Calculated properties

Ga5CoNb (P4/mmm) / BEEF-vdW / volume: 16.0 Å³ per atom
MoSc3N4 (P2/c) / r2SCAN+rVV10 / volume: 10.8 Å³ per atom
PdSr4O5 (I4/m) / r2SCAN+rVV10 / volume: 15.7 Å³ per atom
ZnRu2Ce3N (Fd-3m) / GGA-PBEsol / volume: 17.6 Å³ per atom
SnHo2Na2Ge3Te8 (Pm) / r2SCAN+rVV10 / volume: 30.3 Å³ per atom
Na12V4O17 (P1) / r²SCAN / volume: 14.5 Å³ per atom
SmPS4 (I41/acd) / r²SCAN / volume: 23.7 Å³ per atom [observed: volume 23.26 Å³/atom (diffraction)]
Cr2Ge3O12 (C2/c) / r2SCAN+rVV10 / volume: 9.8 Å³ per atom
Fe8Ca7BTe8O48 (P1) / r2SCAN+U / volume: 12.7 Å³ per atom
Ba2TaAs3 (Pnma) / r2SCAN+rVV10 / volume: 31.4 Å³ per atom
Sc2SiTe (R-3m) / r2SCAN+rVV10 / volume: 22.9 Å³ per atom
Ga5In3O12 (Ia-3d) / r²SCAN / volume: 11.1 Å³ per atom
RbCa2Mo2O8(OH)·H2O (Cm) / HSE / volume: 14.8 Å³ per atom
AlIn7P8 (F-43m) / HSE / volume: 25.0 Å³ per atom
indium(I) tetrafluoroborate (Pnma) / r2SCAN+rVV10 / volume: 14.8 Å³ per atom [observed: volume 16.09 Å³/atom (diffraction)]
Zr12As13 (R-3m) / r²SCAN / volume: 20.5 Å³ per atom
quartz (silica) (P3_221) / r2SCAN+U / volume: 12.6 Å³ per atom [observed: volume 12.55 Å³/atom (diffraction)]
V2TmK2RbO8 (P-3m1) / HSEsol / volume: 15.9 Å³ per atom
Au2TeO6 (P2_1/c) / r2SCAN+D4 / volume: 12.1 Å³ per atom
Sc5AsS6 (P-1) / r²SCAN / volume: 21.3 Å³ per atom
barium bismuthate (Pnma) / GGA-PBEsol / volume: 17.0 Å³ per atom [observed: BaBiO3 (C2/m): volume 16.42 Å³/atom (diffraction)]
Al8MgLa3 (P-4m2) / r²SCAN / volume: 21.7 Å³ per atom
Be4AuCu (F-43m) / r²SCAN / volume: 9.8 Å³ per atom
Zn2MgRb2Si2H10 (P-1) / r²SCAN / volume: 15.6 Å³ per atom
Al5LiAs4TeSe (Pmc2_1) / r2SCAN+rVV10 / volume: 23.8 Å³ per atom
Os2GeSi (P2_1) / r²SCAN / volume: 14.1 Å³ per atom
Zn2Os (P6_3/mmc) / r²SCAN / volume: 14.0 Å³ per atom
Al2ZnGeAs4 (Cmc2_1) / r²SCAN / volume: 22.7 Å³ per atom
BeB12H12 (C2/m) / HSEsol / volume: 10.1 Å³ per atom
Ti2TaW2C5 (R-3m) / r²SCAN / volume: 10.3 Å³ per atom
Mn5Ni2O12 (P2/m) / r2SCAN+U / volume: 10.8 Å³ per atom
Bi2Ca4O (I4/mmm) / r2SCAN+rVV10 / volume: 26.1 Å³ per atom